Computed values

| formula | space group | system | method | remark | result | measured |
|---|---|---|---|---|---|---|
| Ag$_{2}$V$_{3}$S$_{6}$Se | P31m, No. 157 | neutral selenium-on-silver antisite (Se$_{\mathrm{Ag}}$), periodic cell with 36 atoms | HSE06 hybrid DFT | doubtful: the cells may differ in a second way, such as a distortion that only some of them made, so their differences needn't come from the stated change | density of states within about 0.4 eV of the Fermi level 0.379 states/eV per atom | - |
| SeO$_{2}$ | P2$_{1}$2$_{1}$2$_{1}$, No. 19 | substitutional sulfur on the selenium site (S$_{\mathrm{Se}}$), substituted fraction x = 1/8 | HSE06+D3 | - | calculated widest gap near the Fermi level 4.563 eV; calculated gap between filled and empty levels 4.563 eV | - |
| Bi1 K2 Rb1 | P-6m2 | substitutional Na impurity at the K site (NaK) (next to 3 Bi and 6 K), 1 in 12 | AM05 | - | substitution energy 0.08 eV | - |
| Ir$_{2}$ZnAl | Fm$\bar{3}$m, No. 225 | - | PET-OMat-S (machine-learned potential) | - | volume 13.8 Å³/atom | - |
| ordered Ta$_{0.75}$Nb$_{0.25}$W$_{2}$ | P3m1, No. 156 | neutral niobium-on-tantalum antisite (Nb$_{\mathrm{Ta}}$) (next to 8 W), periodic cell with 36 atoms | mBEEF | - | density of states within about 0.4 eV of the Fermi level 0.481 states/eV per atom | - |
| Rb$_{2}$TeBr$_{4}$I$_{2}$ | I4/m, No. 87 | - | PET-MAD-S 1.6+D3(BJ) (machine-learned potential) | - | lowest optical phonon at the zone centre (negative if imaginary) 22.24 cm⁻¹ | - |
| BaGaAlTe4 | P4/nbm | (100) surface, 8.4 Å film | r2SCAN meta-GGA | - | ionization energy 5.72 eV | - |
| Ta4SiC2 | Cmcm | - | DFT (PBEsol) | - | density of states within about 0.4 eV of the Fermi level 0.364 states/eV per atom | - |
| V$_{4}$Pt$_{5}$Au | P4/mmm, No. 123 | (110)-oriented surface, film thickness 3.8 Å | r2SCAN meta-GGA | - | mean distance to the nearest neighbour 2.542 Å; distance between the film's outermost nuclei 2.072 Å; shortest distance between two atoms 2.445 Å | - |
| CsGaBr$_{4}$ | Pnma, No. 62 | - | AM05 | - | formation energy -1.41 eV/atom | - |
| chalcopyrite CuGaSe$_{2}$ | I$\bar{4}$2d, No. 122 | (110)-oriented surface, film thickness 5.9 Å | r2SCAN meta-GGA | - | ionization energy 5.51 eV | - |
| filled skutterudite BaOs$_{4}$Sb$_{12}$ | - | neutral osmium-site vacancy (V$_{\mathrm{Os}}$), periodic cell with 34 atoms | r²SCAN+SOC | - | density of states within about 0.4 eV of the Fermi level 0.418 states/eV per atom | - |
| BaS$_{3}$ | P2$_{1}$2$_{1}$2, No. 18 | substitutional lanthanum on the barium site (La$_{\mathrm{Ba}}$) (10-fold site), substituted fraction x = 1/8 | r2SCAN meta-GGA | doubtful | net spin moment of the cell 0.997 μB | - |
| HBiSe$_{2}$O$_{6}$ | Cmc2$_{1}$, No. 36 | sheet, 2 ML | HSE12 | - | calculated band gap 4.61 eV | - |
| SrMgPdSi$_{2}$ | I$\bar{4}$m2, No. 119 | (100)-oriented surface, film thickness 8.5 Å | r2SCAN meta-GGA | - | work function 3.50 eV | - |
| Ag$_{6}$SnSb | P4/mmm, No. 123 | substitutional cadmium on the tin site (Cd$_{\mathrm{Sn}}$), substituted fraction x = 1/4 | DFT-LDA | doubtful | density of states within about 0.4 eV of the Fermi level 0.306 states/eV per atom | - |
| CuRh$_{2}$O$_{4}$ | Fd$\bar{3}$m, No. 227 | - | r2SCAN meta-GGA | - | largest spin moment on one atom 0.370 μB | CuRh2O4 (I41/amd): ordered moment 0.56 μB (for Cu, reduced by quantum fluctuations, at 4 K, by neutron diffraction, on a powder) |
| FeAs2O | Pmc21 | - | SOGGA | - | largest spin moment on one atom 3.105 μB | - |
| Ni$_{2}$CuIn$_{2}$ | P$\bar{3}$m1, No. 164 | substitutional cobalt on the copper site (Co$_{\mathrm{Cu}}$), substituted fraction x = 1/6 | HISS | - | density of states within about 0.4 eV of the Fermi level 0.350 states/eV per atom; spin polarisation near the Fermi level -6.23 %; largest spin moment on one atom 2.073 μB | - |
| Nb$_{3}$W$_{4}$Mo$_{4}$ | C2/m, No. 12 | (110)-oriented surface, film thickness 8.9 Å | HSE06 hybrid DFT | - | density of states within about 0.2 eV of the Fermi level 0.578 states/eV per atom | - |
| TaH$_{2}$ | - | (111) film, thickness of about 10 Å, with substitution of the outermost H by Cl | HSE06 hybrid DFT | - | calculated band gap 0.00 eV | - |
| Cu$_{2}$ZnSnSeTe$_{3}$ | Cm, No. 8 | - | r2SCAN meta-GGA | - | lattice constant a 8.490 Å; lattice constant b 8.530 Å; lattice constant c 7.352 Å; density 5.897 g/cm³; mean distance to the nearest neighbour 2.513 Å; β of the conventional cell 125.1 ° | - |
| Cu$_{3}$Al$_{4}$ | R$\bar{3}$m, No. 166 | (11$\bar{2}$0)-oriented surface, film thickness 4.2 Å | DFT (PBEsol) | doubtful | density of states within about 0.2 eV of the Fermi level 0.546 states/eV per atom | - |
| SrCa$_{2}$Ga$_{2}$ | I4/mmm, No. 139 | (100)-oriented surface, film thickness 7.3 Å | HSE06 hybrid DFT | - | calculated band gap 0.00 eV | - |
| Co$_{3}$Ni$_{3}$Si$_{4}$ | Pmm2, No. 25 | substitutional palladium on the nickel site (Pd$_{\mathrm{Ni}}$) (next to 2 Co, 3 Ni and 6 Si), substituted fraction x = 1/12 | DFT-LDA | - | density of states within about 0.4 eV of the Fermi level 0.777 states/eV per atom; spin polarisation near the Fermi level -11.93 %; net spin moment of the cell 3.381 μB; largest spin moment on one atom 0.456 μB | - |
| CsAlTe$_{2}$ | I4/mcm, No. 140 | - | r2SCAN meta-GGA | - | volume 38.0 Å³/atom | - |
| α-Na$_{2}$UO$_{4}$ | - | (100)-oriented surface, film thickness 14.2 Å | DFT (PBEsol) | - | surface energy 0.53 J/m2 | - |
| Ti$_{6}$N$_{5}$ | C2/m, No. 12 | (110)-oriented surface, film thickness 4.3 Å | HSE06 hybrid DFT | - | calculated band gap 0.00 eV | - |
| Ba$_{3}$Sr$_{3}$ZrO$_{8}$ | C2/m, No. 12 | - | rSCAN | - | mean electron effective mass 0.63 m_e | - |
| Sc$_{6}$BiO$_{12}$ | R$\bar{3}$, No. 148 | neutral scandium-site vacancy (V$_{\mathrm{Sc}}$), periodic cell with 38 atoms | HSE06 hybrid DFT | doubtful: the cells may differ in a second way, such as a distortion that only some of them made, so their differences needn't come from the stated change | density of states within about 0.4 eV of the Fermi level 0.242 states/eV per atom | - |
| CsNa$_{2}$H$_{3}$ | Immm, No. 71 | (010)-oriented surface, film thickness 9.5 Å | HSE06 hybrid DFT | - | calculated smallest direct gap 3.909 eV | - |
| LiSrZnF6 | P312 | - | PET-MAD-S 1.6 (machine-learned potential) | - | bulk modulus 57 GPa | - |